compound  symmetry  system  functional  result  measured
beta-NaFeO2-type ZnGeN2  -  carriers: holes  HSE06 with spin-orbit coupling where it matters, averaged at 300 K, over all directions  average hole effective mass (HSE06) 1.27 m0  -
tetragonal Al2V3O8  P4_32_12  -  DFT-HSE06  calculated electronic band gap 1.47 eV  -
trigonal NaCuZnTe2  P3m1  -  SCAN  mass density 5.34 g/cc  -
Ti4Co7Ge4  P-43m  -  DFT-r2SCAN  compression modulus 186 GPa  -
orthorhombic Tl2Ag2GeS4  C222  -  DFT-r2SCAN  cell volume per atom 27.5 Å³/atom  -
trigonal Ti11Ta7Sn9C12  P31m  (0001)-oriented surface  DFT-r2SCAN  surface energy per unit area 0.58 J m-2  -
triclinic La2Bi4O9  P1  -  DFT-HSE06  calculated E_g (direct) 3.32 eV  -
La2AlRhO6  P21/c  -  r2SCAN, under hydrostatic pressure  bulk modulus under hydrostatic pressure 190 GPa  -
RbLi6(BO3)2F  Pnma  (010) surface  DFT-r2SCAN  surface energy per unit area 0.36 J m-2  -
Al4Si2C5  P21/c  -  HSEsol  formation enthalpy -0.21 eV/atom  -
orthorhombic KNaAs3  Fddd  -  DFT-r2SCAN  mass density 3.42 g/cc; E_coh per atom 2.57 eV/atom  -
tetragonal BaOs4Al4  P4/nmm  -  DFT-r2SCAN  mass density 10.66 g/cc; ΔE vs. competing phases 182 meV per atom; E_coh per atom 5.67 eV/atom; N(E_F) 0.62 per eV per atom  -
Y3O4  R-3m  no spin  r2SCAN+rVV10  cell volume per atom 13.7 Å³/atom  -
CuInSe2  P4/m  -  r2SCAN+rVV10  G-modulus 9 GPa; elastic modulus (E) 24 GPa  CuInSe2 (I-42d): shear modulus = 21.81 GPa (polycrystal, 295 K, from pulse-echo speeds of sound); CuInSe2 (chalcopyrite, I-42d): Young's modulus = 68.8 GPa (ultrasound)
LaRu2B2  Fddd  -  DFT-r2SCAN  mass density 7.97 g/cc; ΔE vs. competing phases -64 meV per atom; E_coh per atom 6.37 eV/atom; N(E_F) 0.38 per eV per atom  -
trigonal Rb5Ti4O6F9  P-3m1  -  DFT-HSE06  formation enthalpy -3.12 eV/atom  -